DFT results

HSE06 run on Sc3SiSe, film, in (100) orientation,, ~15 Å thick, indexed on the ordered crystal's axes finished: calculated electronic band gap = 0.0 eV
TM run on CaCu4In in F-43m, Sr substituting for Ca, 1 in 4 finished: electronic density of states near the Fermi level (within about 0.4 eV) = 0.436 states/eV per atom
SOGGA run on Sr2PtI, film, in (010) orientation,, thickness t ≈ 9 Å (ordered-cell indices), Br substitution at the outermost I sites finished: E_vac − EF = 2.4 eV
r2SCAN run on AgIn4 in I4/m, (100) surface, 10.3 Å film (remark: doubtful: it includes the strain energy of another functional's geometry) finished: surface energy σ = 0.4 J/m2
r2SCAN+D3(BJ)-ATM run on Hf4ZrSe8Te2 in Cm, sheet, 2 layers finished: EA = 5.0 eV
HSE06 run on Pt4Ni in I4/m, (110) surface, 8.6 Å film finished: net magnetization = 0.6 μ_B/atom
HSE06 run on barium copper sulfur fluoride (BaCuSF) in P4/nmm, No. 129, (100) face, 12.1 Å slab finished: surface energy σ = 0.5 J/m2
PBEsol run on Ti2AgAl3 in R-3m, No. 166, neutral vacant Ag site, 24-site supercell (remark: doubtful) finished: total spin magnetic moment of the cell = 6.226 μ_B, largest local magnetic moment (spin contribution) = 0.776 μ_B
PBEsol run on Mg3RuPd2In3 in P-62m finished: bulk modulus B = 94 GPa
r2SCAN+D3(BJ) run on potassium lanthanum sulfide (KLaS2) in R-3m, No. 166 finished: average volume per atom = 29 Å³/atom; vs experimental value: volume = 28.79 Å³/atom (300 K, diffraction)
HSE06 run on Hf6NiSi2 in P-62m, No. 189, Ge replacing Si, 1 in every 6 substituted finished: electronic density of states near the Fermi level (within about 0.4 eV) = 0.592 states/eV per atom
SCAN+rVV10 run on NbRu2Fe in Fm-3m, No. 225, neutral vacant Ru site, 32-site supercell finished: electronic density of states near the Fermi level (within about 0.4 eV) = 0.501 states/eV per atom, spin polarization around the Fermi energy = -23.78 %, total spin magnetic moment of the cell = 36.4 μ_B, largest local magnetic moment (spin contribution) = 3.464 μ_B
HSE12 run on Nb10Si6C in P-31m, No. 162 finished: electronic density of states near the Fermi level (within about 0.4 eV) = 0.359 states/eV per atom
optB88-vdW run on InGaAs2 in Pmm2, neutral In-on-As antisite (next to 4 Ga), 24-atom cell, from the pure elements (remark: doubtful: it includes the strain energy of another functional's geometry) finished: defect formation enthalpy ΔHf = 2.2 eV
PET-MAD-S 1.6 (machine-learned potential) run on Pt4Pd4Bi in I4/mmm, No. 139 finished: bulk modulus B = 173 GPa
MACE-MPA-0 (machine-learned potential) run on WNiIrCo in Ama2 finished: average volume per atom = 13 Å³/atom
revTPSS run on HfGe2Si3N8 in R-3m, neutral N interstitial, 28-atom cell finished: calculated energy gap between occupied and unoccupied states = 0.059 eV
rVV10 run on TaNb2Se6H3 in Cm, No. 8 finished: E_form = -0.7 eV per atom
LDA run on Ga2Al2P3As in P3m1, (11-20) surface, 5.8 Å film finished: EA = 4.8 eV
BLYP run on KNCO in R3m, No. 160, (11-20) face, 12.5 Å slab finished: surface energy σ = 0.2 J/m2
PBEsol run on CsRbIrClBr5 in Imm2, No. 44 finished: electronic density of states near the Fermi level (within about 0.4 eV) = 0.647 states/eV per atom, spin polarization around the Fermi energy = -31.47 %, largest local magnetic moment (spin contribution) = 0.485 μ_B, excess enthalpy over a mechanical mixture of I4mm Cs2IrClBr5 and I4mm Rb2IrClBr5 = 1.453 meV atom⁻¹
LDA run on In4PAs2Sb in P1, No. 1, neutral vacant In site (next to 2 As and 2 Sb), relative to the pure elements, supercell of 32 atoms (remark: doubtful: it includes the strain energy of another functional's geometry) finished: defect formation enthalpy ΔHf = 2.7 eV
r2SCAN run on Nb4AlC2As in P-6m2, No. 187, neutral native Al interstitial, 32-site supercell finished: electronic density of states near the Fermi level (within about 0.4 eV) = 0.373 states/eV per atom
MACE-MPA-0 (machine-learned potential) run on SrRuO3 in Imma finished: E_form = -1.9 eV per atom
CAM-B3LYP run on Li3PSSe3 in Cm, No. 8 finished: calculated electronic band gap = 6.1 eV
HSE06 run on Y2PtCu4Ga3 in P-4m2, No. 115, neutral antisite Pt on the Ga sublattice (5-fold site), 30-site supercell finished: electronic density of states near the Fermi level (within about 0.4 eV) = 0.411 states/eV per atom
r2SCAN run on hcp Ru in P63/mmc, V substituting for Ru, 4.17% V finished: electronic density of states near the Fermi level (within about 0.4 eV) = 0.801 states/eV per atom
r2SCAN run on ScRh2Pt2In3 in Cm, No. 8 (remark: doubtful: the cells may differ in a second way, such as a distortion that only some of them made, so their differences needn't come from the stated change) finished: electronic density of states near the Fermi level (within about 0.4 eV) = 0.373 states/eV per atom
PBEsol run on half-Heusler HoPdBi finished: cell length a = 6.650 Å, ρ = 10.85 g cm⁻³, mean nearest-neighbour distance = 2.880 Å, shortest interatomic distance d_min = 2.880 Å; vs experimental value: a = 6.601 Å (300 K, powder X-ray diffraction)
PBEsol+DMFT run on scandium niobate (ScNbO4) in C2/c, No. 15, (010) face, 10.5 Å slab finished: largest screened d-shell local moment in the paramagnetic phase = 0.041 μ_B, largest instantaneous d-electron local moment = 1.382 μ_B
r2SCAN+rVV10 run on HfNiSi2 in P4/nmm, No. 129, Zn replacing Ni, 1 in every 8 substituted finished: electronic density of states near the Fermi level (within about 0.4 eV) = 0.526 states/eV per atom
PBEsol run on WRh5 in Amm2, No. 38 finished: electronic density of states near the Fermi level (within about 0.2 eV) = 0.989 states/eV per atom, VRH shear modulus G = 134.8 GPa, VRH Young's modulus = 352.2 GPa, Voigt-Reuss-Hill Poisson ratio ν_VRH = 0.307, polycrystalline longitudinal sound velocity = 5.877 km s⁻¹, aggregate shear-wave velocity VS = 3.103 km s⁻¹